## ZrSiC2 (R3m), at 20 GPa
DFT-PBEsol results
remark: without LO-TO splitting
highest zone-center phonon frequency: 862 cm-1

## ZrNi2Si2 (I4/mmm)
DFT-PBEsol results
remark: without LO-TO splitting
highest zone-center phonon frequency: 500 cm-1

## CsCl-type ScAg
PET-OMAD-S (machine-learned potential) results
remark: without LO-TO splitting
highest zone-center phonon frequency: 171 cm-1

## CuY (Pm3̄m, No. 221)
PET-OMAD-S (machine-learned potential) results
remark: without LO-TO splitting
highest zone-center phonon frequency: 145 cm-1

## NbTi₃N₄ (P4/mmm, No. 123)
DFT-PBEsol results
remark: without LO-TO splitting
highest zone-center phonon frequency: 605 cm-1

## PdMgF₆ (R3̄, No. 148)
PET-OMAD-S (machine-learned potential) results
remark: without LO-TO splitting
highest zone-center phonon frequency: 592 cm-1

## wurtzite GeC (P6₃mc, No. 186), at a pressure of 3 GPa
DFT-PBEsol results
remark: without LO-TO splitting
highest zone-center phonon frequency: 779 cm-1

## altaite (PbTe), at a pressure of 2 GPa
DFT-PBEsol results
remark: without LO-TO splitting
highest zone-center phonon frequency: 59 cm-1
expt.: PbTe (rocksalt, Fm-3m) at ambient pressure: highest zone-centre phonon = 31.46 cm⁻¹ (296 K, inelastic neutron scattering)

## zircon-type YAsO4 (I41/amd)
PET-OMAD-S (machine-learned potential) results
remark: without LO-TO splitting
highest zone-center phonon frequency: 851 cm-1
expt.: highest zone-centre phonon = 888 cm⁻¹ (powder, Raman)

## alpha-quartz SiO₂ (P3₂21, No. 154)
DFT-PBEsol results
remark: without LO-TO splitting
highest zone-center phonon frequency: 1140 cm-1
expt.: highest zone-centre phonon = 1157 cm⁻¹ (1.5 K, infrared reflectivity fit)

## Pt₂CuAl (P3m1, No. 156)
DFT-r2SCAN results
remark: without LO-TO splitting
highest zone-center phonon frequency: 371 cm-1

## HfNiGe (F4̄3m, No. 216), under biaxial strain of -2.4% in the (001) plane
DFT-PBEsol results
remark: without LO-TO splitting
highest zone-center phonon frequency: 264 cm-1

## MgCu2-type SrAl₂ (Fd3̄m, No. 227)
PET-OMAD-S (machine-learned potential) results
remark: without LO-TO splitting
highest zone-center phonon frequency: 286 cm-1

## AlGa₂N₂P (I4̄m2, No. 119)
SevenNet-0 (machine-learned potential) results
remark: without LO-TO splitting
highest zone-center phonon frequency: 540 cm-1

## CsK2Sb (Fm-3m), at 6 GPa
DFT-PBEsol results
remark: without LO-TO splitting
highest zone-center phonon frequency: 149 cm-1

## B₃N₂P (I4̄m2, No. 119)
DFT-PBE results
remark: without LO-TO splitting
highest zone-center phonon frequency: 1022 cm-1